First-principles data

Measurements on unstrained RuGe (B20 cubic, P213) find a band gap of 0.15 eV (ceramic, electrical resistivity). At the HSE level, B20 RuGe (+1.5% biaxial strain in the (111) plane) shows a theoretical direct band gap of 0.694 eV, an energy relative to the unstrained structure of 8.428 meV atom⁻¹ and a mean in-plane stress (negative in compression) of 6.243 GPa. At the GGA-PBEsol level, ZnN6 (C2, No. 5) (+3% uniaxial strain along [100]) shows a theoretical direct band gap of 3.401 eV. In the lab, BaCu2GeS4 (P3121) at ambient pressure shows a band gap of 2.47 eV (powder). At the r²SCAN-L level, BaCu2GeS4 (P3121) (at 1 GPa) shows a theoretical direct band gap of 1.343 eV. According to GGA-PBEsol, CsHO (Cmc21, No. 36) (+1.5% biaxial strain in the (001) plane) has a theoretical direct band gap of 3.829 eV. According to PBEsol+D4, AgBiF4 (P4/mmm, No. 123) has a theoretical direct band gap of 1.941 eV. In the lab, MgSb2O6 (P42/mnm) shows a band gap of 4.05 eV (powder, UV-vis diffuse reflectance). According to HSE, MgSb2O6 (C2/m) has a theoretical direct band gap of 3.313 eV, a harmonic mean of the directional hole effective masses of 3.976 m_e, a polycrystalline shear modulus in the Voigt-Reuss-Hill approximation of 49.86 GPa, a polycrystalline Young's modulus (Hill) of 130.2 GPa, a ν_H of 0.305 and a polycrystalline longitudinal sound velocity of 5.716 km/s. According to TASK, RbYIn2F6 (R3, No. 146) (at 6 GPa) has a theoretical direct band gap of 4.725 eV. At the revPBE0 level, TlPS3 (Immm, No. 71) (on the lattice of CsPS3) shows a theoretical direct band gap of 3.731 eV. When Cu2CdGeSe4 (I-42m) is measured, the band gap is 1.29 eV (α, stannite type). According to HSE, stannite copper cadmium germanium selenide (I-42m, No. 121) has a theoretical direct band gap of 0.873 eV. Experimentally, unstrained MgTe (zincblende, F-43m) has a band gap of 3.4 eV (direct, low temperature). At the HSE level, B3 magnesium telluride (-2% uniaxial strain along [110]) shows a theoretical direct band gap of 3.190 eV. At the optB86b-vdW level, InAl4Sb5 (I-4m2, No. 119) (-0.8% biaxial strain in the (001) plane) shows a theoretical direct band gap of 1.006 eV. According to LAK, CaZn4Se4Te (Imm2, No. 44) has a theoretical direct band gap of 1.821 eV. According to HSE, HgMgS2 (P3m1, No. 156) has a theoretical direct band gap of 1.795 eV. According to DFT-LDA, Sr3SSe2 (Immm) has a theoretical direct band gap of 2.427 eV. At the DD-r²SCANH+SOC level, Li3H3I2ClBr3 (Cm) (+1% biaxial strain in the (001) plane, other dimensions held) shows a theoretical direct band gap of 6.845 eV. At the evGW0@r²SCAN level, AuBO2 (Cc, No. 9) (on the lattice of AgBO2) shows a theoretical direct band gap of 2.315 eV. At the B1WC level, Na2In2TeSe3 (C2) shows a theoretical direct band gap of 2.263 eV. According to HSE, Sn4CdS3Se2 (I4mm) (on the lattice of Pb4CdS3Se2) has a theoretical direct band gap of 0.750 eV. At the HSE level, YAl3Si2O10 (Pnn2, No. 34) shows a theoretical direct band gap of 6.467 eV. At the r²SCANh level, Y2Ga2Al3As7 (R3m, No. 160) shows a theoretical direct band gap of 1.704 eV. According to r²SCAN0, SrB2PtO6 (R-3) (+1% biaxial strain in the (11-20) plane) has a theoretical direct band gap of 5.239 eV. When Ga2O3 (β, C2/m) at ambient pressure is measured, the smallest direct gap is 4.9 eV (ARPES). At the HSE level, gallia (Ga2O3) (Ia-3, No. 206) (at 6 GPa) shows a theoretical direct band gap of 4.695 eV. In experiments on unstrained SiO2 (P42/mnm), the optical gap is 8.75 eV (single crystal, 290 K, optical absorption threshold). At the HSE level, β-cristobalite silicon(IV) oxide (I-42d, No. 122) (+2% uniaxial strain along [100]) shows a theoretical direct band gap of 7.475 eV. At the HSE level, CsInRuH6 (P312) shows a theoretical direct band gap of 3.385 eV. According to HSE, CaIn2TiO6 (R3, No. 146) (at 6 GPa) has a theoretical direct band gap of 4.588 eV. According to DD-RSH-CAM+SOC, Cs2AgRhCl6 (P-3m1, No. 164) (+1% biaxial strain in the (10-10) plane) has a theoretical direct band gap of 5.284 eV. At the r²SCAN level, MgCdSi2P4 (I-4, No. 82) shows a theoretical direct band gap of 1.740 eV. According to HSE, La3Tl3Se2STe3 (Cm, No. 8) has a theoretical direct band gap of 2.348 eV. According to GGA-PBEsol, NaAg4Cl5 (I4/mmm) (-0.75% uniaxial strain along [001]) has a theoretical direct band gap of 2.365 eV. At the r²SCAN level, Rb2ScInBr6 (R-3, No. 148) shows a theoretical direct band gap of 2.590 eV. According to SCAN0, Sr2AlBiO6 (I4/m) has a theoretical direct band gap of 3.608 eV. According to HSE, Ga4As2BiP (I-4, No. 82) has a theoretical direct band gap of 0.707 eV.